First-principles data

beta-sodium disulfide ((0001) biaxial strain, ε = +1%) was studied in GW (G₀W₀@PBE), where its theoretical band gap equals 3.01 eV. tetragonal scheelite BiVO4 in I41/a (-1.5% biaxial strain in the (110) plane) was studied in HSE06, where its theoretical band gap equals 3.19 eV. rhombohedral Ni3PtAu4 in R-3m was studied in MACE-MPA-0 (machine-learned potential), where its bulk modulus equals 162 GPa. tetragonal TiHf in P4/mmm was studied in PBEsol, where its volume equals 18.9 Å³ per atom. layered LiMoO2 in R-3m (at 4 GPa) was studied in r²SCAN, where its lowest optical phonon at the zone centre (negative if imaginary) equals 286.3 cm⁻¹. monoclinic Ga2SeTe2 in Cc ((010) biaxial strain, ε = -0.5%) was studied in evGW0@r2SCAN, where its theoretical band gap equals 2.28 eV. Experiment gives unstrained Ga2SeTe2 (defect zincblende with ordered vacancy planes, F-43m) a band gap of 1.22 eV (optical transmission and reflectance). Within PET-OMAD-S (machine-learned potential), tetragonal Ga4InAs5 in I-4m2 is found to have a lowest optical phonon at the zone centre (negative if imaginary) of 45.97 cm⁻¹. Within HSE06, monoclinic Na2SnZrSe2S2 in P2/m is found to have a theoretical band gap of 0.25 eV. trigonal Nb5WC3 in P3m1 was studied in rMS-RPBEl (remark: doubtful), where its density of states within about 0.2 eV of the Fermi level equals 0.375 states/eV per atom. Within HSE06, rhombohedral Mg7Se3Te4 in R3m is found to have a theoretical smallest direct gap of 2.598 eV and a hole mass (harmonic mean over directions) of 0.570 m_e. rhombohedral Sc2In2AlN5 in R3m (at 4 gigapascals) was studied in r²SCAN, where its lattice constant a equals 3.161 Å, its lattice constant c equals 38.35 Å, its density equals 6.253 g/cm³, its mean distance to the nearest neighbour equals 2.202 Å, its shortest distance from In to its first shell of neighbours equals 2.279 Å and its longest distance from In to its first shell of neighbours equals 2.309 Å. Within DD-RSH-CAM, CsRbCaCl2Br2 in I4mm is found to have a theoretical band gap of 7.85 eV. Within r²SCAN, monoclinic AgBSe2 in Cc is found to have a theoretical band gap of 1.37 eV. monoclinic Tl2BaSn2Te4 in C2/m (uniaxial strain ∥ [010]: -3%) was studied in r²SCAN, where its lattice constant a equals 18.67 Å, its lattice constant b equals 4.351 Å, its lattice constant c equals 9.123 Å, its density equals 6.521 g/cm³, its mean distance to the nearest neighbour equals 3.093 Å and its shortest distance from Ba to its first shell of neighbours equals 3.437 Å. Within r2SCAN+D3(BJ), monoclinic PtSSe in C2/m ((100) biaxial strain, ε = -1.2%) is found to have a longest distance from Se to its first shell of neighbours of 2.501 Å and a strain normal to the (100) plane of 1.057 %. Within PBEsol, cubic NbRhSi in F-43m (remark: doubtful) is found to have a mean electronic relative permittivity of 23.09, a mean lattice thermal conductivity at 300 K of 43.85 W/(m K), a mean lattice thermal conductivity at 300 K with a single isotope of each element of 44.09 W/(m K) and a long-wavelength refractive index (mean over directions) of 4.806. Within LDA, rhombohedral MgMoCl6 in R-3 is found to have a density of states within about 0.2 eV of the Fermi level of 0.565 states/eV per atom, a spin polarisation near the Fermi level of 99.99 % and a largest spin moment on one atom of 1.515 μB. rhombohedral Ba2BiNbO6 in R-3 ((0001) biaxial strain, ε = +1%) was studied in PET-OMat-S (machine-learned potential), where its energy relative to the unstrained cell equals 2.143 meV/atom and its mean in-plane stress, positive in tension equals 2.100 GPa. cubic Pt7Cu in Fm-3m was studied in PBEsol, where its phonon-limited resistivity at 300 K equals 8.3 μΩ cm. Within r²SCAN, orthorhombic MoNi in Pmma (using the MoPt cell parameters) is found to have a density of states within about 0.2 eV of the Fermi level of 1.000 states/eV per atom and a mean Fermi velocity of 2.911 10⁵ m/s. orthorhombic La3As2Te in Immm was studied in r²SCAN, where its formation energy equals -1.88 eV per atom. Within evGW@r2SCAN, tetragonal indium arsenate in I4_1/a is found to have a theoretical smallest direct gap of 4.383 eV. Within LDA, NbO-type tungsten mononitride is found to have a volume of 11.3 Å³ per atom. Measurements on WN (P-6m2) find a volume of 10.23 Å³/atom (diffraction). Within r²SCAN, orthorhombic Ba5P4 in Cmce is found to have a static dielectric constant of 23.7.